Computed values

compound, symmetry, theory, remark, E_form [eV atom⁻¹], experiment
Th3Au4, R-3, optB86b-vdW, doubtful: it includes the strain energy of another functional's geometry, -0.70, -
zinc-blende cadmium monosulfide, "F-43m, no. 216", r²SCAN+rVV10, -, -0.81, "formation enthalpy = -148 kJ/mol (give or take 0.022, at 298 K, by oxide melt solution calorimetry)"
orthorhombic CoPdSi2 (cobalt palladium silicide), "Pmn21, no. 31", PBE, -, -0.49, -
tetragonal silver indium ditelluride, "P-4m2, no. 115", r²SCAN+D4, -, -0.34, "AgInTe2 (I-42d): formation enthalpy = -115 kJ/mol (at 298 K, by electromotive force measurements)"
tetragonal SnZrSe4 (tin zirconium selenide), "I-4, no. 82", PBE, -, -0.64, -
Rb4CuPBr3, P-6m2, PBE, -, -1.18, -
YGaTl, P-62m, PBE, -, -0.36, -
rhombohedral BiSb3Te6, "R3m, no. 160", PET-OMat-S (machine-learned potential), doubtful: it includes the strain energy of another functional's geometry, -0.13, -
SnSrHf2O6, Amm2, vdW-DF, -, -3.26, -
rhombohedral Mg2SbCl, "R3m, no. 160", PBE+D3(BJ), -, -0.72, -
monoclinic Sb4Ga3BN8, "Pm, no. 6", PET-OMat-S (machine-learned potential), -, 0.16, -
Mn3PtC, P-4m2, PBEsol, -, -0.17, -
cubic cobaltous oxide, "Fm-3m, no. 225", LDA, not the ground state; doubtful: it includes the strain energy of another functional's geometry, -0.65, "formation enthalpy = -237.9 kJ/mol (cubic, 298.15 K)"
tetragonal Ru3PtVSi5 (ruthenium platinum vanadium silicide), "P4mm, no. 99", MACE-MPA-0 (machine-learned potential), -, -0.48, -
monoclinic ordered WNbS1.5Se2.5, "Pm, no. 6", PBE+D3(BJ), -, -0.84, -
tetragonal Sr2AlBiO6 (strontium aluminum bismuth oxide), "P4/mmm, no. 123", PBEsol, -, -2.28, -
cubic gallium monophosphide, -, AM05, doubtful: it includes the strain energy of another functional's geometry, -0.41, "formation enthalpy = -24.8 kcal/mol (sphalerite, 298 K, from cell with red phosphorus, emf)"
Suzuki-type Li6MgCl8, -, PET-MAD-S 1.6 (machine-learned potential), -, -2.10, -
TiRu2Ir, P4/mmm, PBE, doubtful: it includes the strain energy of another functional's geometry, -0.12, -
trigonal ordered Mg0.25Cd0.25Zn0.5O, "P3m1, no. 156", PBE, -, -1.60, -
triclinic ordered Si1.25Ge1.75P4, "P1, no. 1", r²SCAN, -, 0.07, -
triclinic Tl2SnSe3 (thallium tin selenide), "P-1, no. 2", LDA, doubtful: it includes the strain energy of another functional's geometry, -0.31, -
rhombohedral Au-In-Bi compound Au4InBi, "R3, no. 146", PBEsol, -, -0.08, -
tetragonal K2GeBr6, "P4/mnc, no. 128", PET-OMat-S (machine-learned potential), -, -1.21, -